DFT (PBE) gives hcp Co (space group P63/mmc) (remark: without LO-TO splitting) a maximum zone-center phonon frequency (no LO-TO splitting) of 232 cm-1. DFT (LDA) gives Sr2ScNbO6 (space group Amm2) a unit-cell parameter a of 8.001 Å, a b of 5.664 Å, a unit cell dimension c of 5.687 Å, a calculated density of 5.272 g/cm3 and a mean nearest-neighbour distance of 2.082 Å. MACE-MPA-0 (machine-learned potential) predicts that InGaNAs (space group P3m1, No. 156) has a minimum optical phonon frequency ω_min at the Γ point (imaginary modes negative) of 44.98 cm-1. DFT (PBE) predicts that HfTaSi4 (space group F222) has a volume per atom of 15.4 Å3/atom. DFT (PBEsol) gives NaCuS (space group P4/nmm, No. 129) ((001) biaxial strain, ε = +2%) a minimum optical phonon frequency ω_min at the Γ point (imaginary modes negative) of 75.60 cm-1. WC predicts that cubic perovskite calcium hafnate has a volume per atom of 13.5 Å3/atom. SCC-DFTB (tight binding) predicts that 4H-Ag (space group P63/mmc) (+2.25% shear strain between [1-100] and [0001]) has a D(E) averaged from about 0.2 eV below to about 0.2 eV above EF of 0.337 states/eV per atom, an average band velocity magnitude at EF of 11.28 10⁵ m/s, a strain energy of 0.127 meV atom⁻¹ and a shear component of the stress tensor of 0.240 GPa. DFT (r2SCAN) predicts that a sheet of HfSeTe (+6% biaxial strain in its plane) has a strain energy of 69.37 meV atom⁻¹ and a mean in-plane 2D stress (positive = tensile) of 3.772 N/m. HSE06@PBE gives YGaN2 (space group Cm, No. 8) a theoretical band-gap energy of 2.47 eV. DFT (PBE) predicts that ordered WS0.75Se1.25 (space group P3m1, No. 156) has a theoretical band-gap energy of 0.69 eV. WC gives LuScO3 (space group C2/m) (remark: doubtful) a hole effective mass mh* harmonically averaged over directions of 1.323 m_e. DFT (r2SCAN) predicts that PbCdS2 (space group P3m1, No. 156) has a volume per atom of 30.0 Å3/atom. PET-OMat-S (machine-learned potential) predicts that BaAu2Se2 (space group I4/mmm) has a volume per atom of 25.1 Å3/atom. DFT (PBEsol) predicts that BaFe2HfO6 (space group P4/mmm, No. 123) has a D(E) averaged from about 0.2 eV below to about 0.2 eV above EF of 0.516 states/eV per atom, an electron spin polarization in an energy window around EF of -52.36 % and a maximum site-projected spin moment of 1.852 Bohr magnetons. PET-OMat-S (machine-learned potential) gives TaSiC2 (space group P3m1, No. 156) a Hill-averaged shear modulus GH of 74.07 GPa, a modulus of elasticity (Hill average) of 197.1 GPa, a C11 of 334.1 GPa, a C12 of 107.8 GPa, a C13 of 111.6 GPa and a C33 of 422.3 GPa. rev-vdW-DF2 gives CuFeI4 (space group Cm, No. 8) ((001) biaxial strain, ε = -4.5%) a distance from iodine to the furthest atom in its first coordination sphere of 2.796 Å and an out-of-plane strain ε⊥ for the (001) orientation of 3.430 %. DFT (PBE) gives HfSnSi2O8 (space group I-4m2, No. 119) ([100]–[001] shear strain: +4.5%) a mean nearest-neighbour distance of 1.715 Å, a minimum first-shell distance around Sn of 2.105 Å and a distance from tin to the furthest atom in its first coordination sphere of 2.402 Å. Stillinger-Weber (force field) gives Zn6S5Te (space group P3m1, No. 156) a volume per atom of 21.5 Å3/atom. MACE-MPA-0 (machine-learned potential) predicts that Au2In2SnSb (space group P-4m2, No. 115) has a heat of formation of -0.16 eV/atom. DFT (LDA) predicts that indium niobate (space group Cmmm, No. 65) ((001) biaxial strain, ε = -1%) has a theoretical band-gap energy of 1.99 eV. r2SCAN+D3(BJ) gives AuO2F6 (space group P-1) (at 4.5 GPa) a unit-cell parameter a of 4.578 Å, a b of 4.736 Å, a unit cell dimension c of 4.840 Å, a calculated density of 5.681 g/cm3, a mean nearest-neighbour distance of 1.746 Å and a minimum first-shell distance around O of 1.163 Å. In the lab, AuO2F6 (P-1) shows a = 4.935, b = 4.98, c = 5.013 Å (single crystal, 151 K, single-crystal X-ray diffraction, on the paper's own axes). DFT (PBEsol) predicts that HfTiSiGe (space group Pmmm, No. 47) (remark: doubtful) has an average band velocity magnitude at EF of 3.760 10⁵ m/s. PET-MAD-S 1.6 (machine-learned potential) gives Li6MoO6 (space group R-3, No. 148) (remark: without LO-TO splitting) a maximum zone-center phonon frequency (no LO-TO splitting) of 780 cm-1. DFT (PBE) predicts that ordered Zr0.5Ti0.5Si (space group Pmm2, No. 25) has a volume per atom of 16.4 Å3/atom.